First-principles data

compound & symmetry & case & functional & remark & result & experimental value \\
\hline
V4C2SnGe & P-6m2, #187 & - & HSE06 & - & volume per atom 12 Å³/atom & - \\
cesium silicofluoride & Fm-3m, #225 & +1% equibiaxial strain in (111) & r²SCAN & - & volume per atom 20 Å³/atom & unstrained Cs2SiF6 (Fm-3m): volume = 19.52 Å³/atom (diffraction) \\
BaSrLi2S2F2 & P4mm & - & SevenNet-0 (machine-learned potential) & without LO-TO splitting & highest optical phonon frequency at Γ 394 cm-1 & - \\
C42H24N16O2 & P-1, #2 & - & r²SCAN+D3(BJ) & - & unit-cell parameter a 6.978 Å; b 11.19 Å; cell length c 11.33 Å; density 1.482 g/cc; ⟨dNN⟩ 1.145 Å & a = 7.001, b = 11.197, c = 11.545 Å (single crystal, 200 K, single-crystal X-ray diffraction, on the paper's own axes) \\
AlZn2La4 & R-3m, #166 & - & PBEsol & - & elastic modulus C33 89.18 GPa; elastic modulus C44 7.20 GPa; Hill-averaged Poisson ratio 0.400; longitudinal acoustic velocity (polycrystalline average) 2.945 km s⁻¹; transverse elastic wave velocity in the polycrystal 1.202 km s⁻¹; Debye temperature from elastic constants 134.4 K & - \\
Sb2NaTe4 & P3m1, #156 & - & r²SCAN+rVV10 & - & volume per atom 33 Å³/atom & - \\
Mo5Ti & P-3m1, #164 & - & HSE06 & doubtful: it includes the strain energy of another functional's geometry & E_f -0.1 eV atom⁻¹ & - \\
Hf3Nb3Ru4Ir2 & P4/mmm & on the lattice of Hf3Zr3Ru4Ir2 & HSEsol & - & N(E) within ~0.4 eV of EF 0.827 states/eV per atom & - \\
HfZnCuLiS4 & P222, #16 & under uniaxial strain of -2% in the [010] direction & HLE16 & - & hole effective mass (harmonic mean over directions) 2.264 m0 & - \\
LiYBaSe3 & P2_1/m, #11 & - & PBEsol & doubtful & hole effective mass (harmonic mean over directions) 0.799 m0 & - \\
C18H14O2Se2 & P-1, #2 & +3% equibiaxial strain in (001) & r²SCAN+D3(BJ) & - & strain energy Es 0.865 meV/atom; average in-plane normal stress (+ tensile, − compressive) 0.387 GPa & - \\
Ga4N2PSb & Amm2, #38 & - & PET-MAD-S 1.6 (machine-learned potential) & - & E_f -0.1 eV atom⁻¹ & - \\
InHBr2 & I4/mcm, #140 & - & PBEsol & - & isotropic shear modulus μ (Hill approximation) 6.40 GPa; isotropic Young's modulus in the Voigt–Reuss–Hill (VRH) scheme 17.07 GPa; elastic modulus C11 32.18 GPa; elastic modulus C12 20.25 GPa; elastic modulus C13 14.76 GPa & - \\
Mo5Ta2 & C2/m, #12 & - & PBEsol & - & incompressibility 261 GPa & - \\
InGeS3 & P-31m, #162 & - & rev-vdW-DF2 & - & calculated direct gap Eg,dir 1.524 eV & - \\
Kr & Fm-3m & - & HSE06+D3 & - & volume per atom 55 Å³/atom & - \\
tetragonal strontium titanium trioxide & I4/mcm, #140 & - & AM05 & - & calculated E_gap 2.0 eV & band gap = 3.25 eV (perovskite, single crystal, 8 K, time-gated photoluminescence) \\
Ni4RuTa & F-43m, #216 & - & r²SCAN & - & unit-cell parameter a 6.596 Å; density 11.96 g/cc; ⟨dNN⟩ 2.456 Å & - \\
Ni4Y2MgSi3 & P-4m2, #115 & +1% equibiaxial strain in (110) & revTPSS & - & N(E) within ~0.2 eV of EF 0.672 states/eV per atom & - \\
Y2Sr2O5 & P4/mmm, #123 & - & MS2 & - & electron band mass 0.39 m0 & - \\
InRhFeHf & F-43m, #216 & using the HfFeRhAl cell parameters & HSE06 & - & maximum local spin moment 0.001 Bohr magnetons & - \\
manganic oxide & R-3c, #167 & - & PBEsol & - & volume per atom 9 Å³/atom & Mn2O3 (Ia-3): volume = 10.48 Å³/atom (diffraction) \\
AlNi4Ca4 & C2/m, #12 & biaxially strained by +1.5% in the (010) plane, cell otherwise fixed & PBEsol & - & N(E) within ~0.2 eV of EF 0.534 states/eV per atom; strain energy Es 3.545 meV/atom; average in-plane normal stress (+ tensile, − compressive) 1.819 GPa & - \\
In5AgAuPd5 & Cm, #8 & -0.5% equibiaxial strain in (100) & r²SCAN & - & volume per atom 20 Å³/atom & - \\
Ga3Rh4Ge & R3, #146 & - & optPBE-vdW & - & N(E) within ~0.2 eV of EF 0.556 states/eV per atom & - \\
MoCu2Br6 & R-3, #148 & - & LDA & - & net magnetization 0.2 μ_B/atom & - \\
GaB4As3PSb & P1, #1 & P = 12 GPa & r²SCAN0 & - & calculated direct gap Eg,dir 3.169 eV & - \\
MoSSe & Cm & - & SOGGA & - & calculated E_gap 0.8 eV & MoSSe (P3m1): optical gap = 1.78 eV (film, 1 layer, 0 K, photoluminescence of the neutral exciton) \\
Sb2RuTiO6 & C2/m, #12 & - & TPSS & - & E_f -1.4 eV atom⁻¹ & - \\
Cr2Te & Cmcm & - & PBEsol & doubtful & E_f 0.3 eV atom⁻¹ & - \\
Au4AgBa2Sb3 & P-4m2, #115 & - & r²SCAN & - & N(E) within ~0.2 eV of EF 0.274 states/eV per atom & - \\
TlVF8 & Amm2 & - & PBEsol & doubtful & hole effective mass (harmonic mean over directions) 0.882 m0 & - \\